compound & symmetry & case & theory & remark & cell volume per atom [Å3/atom] & expt. \\
\hline
ordered Cd$_{0.125}$Hg$_{0.875}$Te & #12 & - & PET-MAD-S 1.6 (machine-learned potential) & - & 29.7 & - \\
HfMn$_{2}$As$_{2}$ & #139 & -1% biaxial strain in the (110) plane & r2SCAN & - & 14.6 & - \\
SbSO & #139 & at 4 GPa & LDA & - & 16.2 & - \\
Al4SnGeTe2 & I-4 & +2.4% uniaxial strain along [110] & PBEsol & - & 28.6 & - \\
Ti$_{2}$GaC & #160 & - & PBEsol & - & 13.4 & - \\
ordered Si$_{0.5}$Sn$_{0.5}$ & #82 & +1.6% biaxial strain in the (001) plane & HSE06 & - & 27.2 & - \\
CaTl$_{2}$Bi$_{2}$ & #63 & - & PBEsol & - & 29.4 & - \\
CdBeSeTe & #160 & - & PET-OMat-S+D3(BJ) (machine-learned potential) & - & 25.0 & - \\
In$_{3}$NbP$_{2}$Cl$_{2}$ & #42 & - & LDA & - & 22.6 & - \\
Pb$_{2}$Zn$_{5}$S$_{4}$Se$_{3}$ & #160 & - & r2SCAN & - & 24.5 & - \\
CuAg$_{3}$V$_{4}$O$_{12}$ & #71 & +3% biaxial strain in the (001) plane & CHGNet 0.3.0 (machine-learned potential) & - & 10.9 & - \\
Zr$_{6}$TiV$_{3}$Ag$_{2}$ & #107 & - & r2SCAN & doubtful & 19.8 & - \\
PbZrSe$_{3}$ & #62 & - & PET-OMAD-S (machine-learned potential) & - & 26.3 & - \\
ordered In$_{0.8}$Ga$_{0.2}$P$_{0.4}$As$_{0.6}$ & #8 & - & PBEsol & - & 25.9 & - \\
Ag$_{3}$Cu$_{4}$ & #139 & -2% biaxial strain in the (001) plane & PET-OMat-S (machine-learned potential) & - & 14.3 & - \\
Ni$_{12}$AlP$_{3}$ & #123 & - & HSE06 & - & 10.4 & - \\
CsCN$_{5}$O$_{2}$ & #9 & - & PBEsol & - & 16.9 & - \\
TiMnRhGe & #216 & - & LDA & - & 12.6 & - \\
ordered Mg$_{0.5}$Zn$_{0.5}$PbTe$_{2}$ & #156 & - & PET-OMAD-S (machine-learned potential) & - & 37.3 & - \\
VFeGa & #107 & - & r2SCAN & - & 12.2 & - \\
ZnHg4S2Se3 & Imm2 & - & PET-MAD-S 1.6 (machine-learned potential) & - & 26.8 & - \\
Pb2CdSnS4 & R3m & - & r2SCAN & - & 24.5 & - \\
ordered MgP$_{0.5}$Sb$_{1.5}$ & #36 & - & r2SCAN & - & 31.2 & - \\
mitrofanovite Pt$_{3}$Te$_{4}$ & - & - & r2SCAN & - & 24.4 & volume 23.21 Å³/atom (diffraction) \\
PtGe & #194 & - & OFR2 & - & 16.9 & PtGe (Pnma): volume 16.14 Å³/atom (diffraction) \\
LaScAl$_{2}$O$_{6}$ & #164 & +1.5% uniaxial strain along [11-20] & PBEsol & - & 11.8 & - \\
TiCuAgF$_{8}$ & #156 & at 16 GPa & MACE-MPA-0 (machine-learned potential) & - & 11.8 & - \\
C$_{7}$H$_{9}$N & #43 & at 2 GPa & vdW-DF3-opt2 & - & 7.8 & C7H9N (Fdd2) at ambient pressure: volume 9.48 Å³/atom (120 K, diffraction) \\
MnB2 & P6/mmm & - & SOGGA11 & - & 8.2 & volume 7.92 Å³/atom (diffraction) \\
C$_{6}$H$_{6}$Br$_{2}$N$_{2}$O & #2 & - & rVV10 & - & 11.8 & - \\
Y$_{2}$Si$_{2}$O$_{7}$ & #11 & -1% biaxial strain in the (001) plane & PET-OMat-S+D3(BJ) (machine-learned potential) & - & 12.7 & unstrained Y2Si2O7 (P21/m): volume 12.79 Å³/atom (diffraction) \\
CuAsS$_{4}$ & #12 & - & r²SCAN+D3(BJ) & - & 18.2 & - \\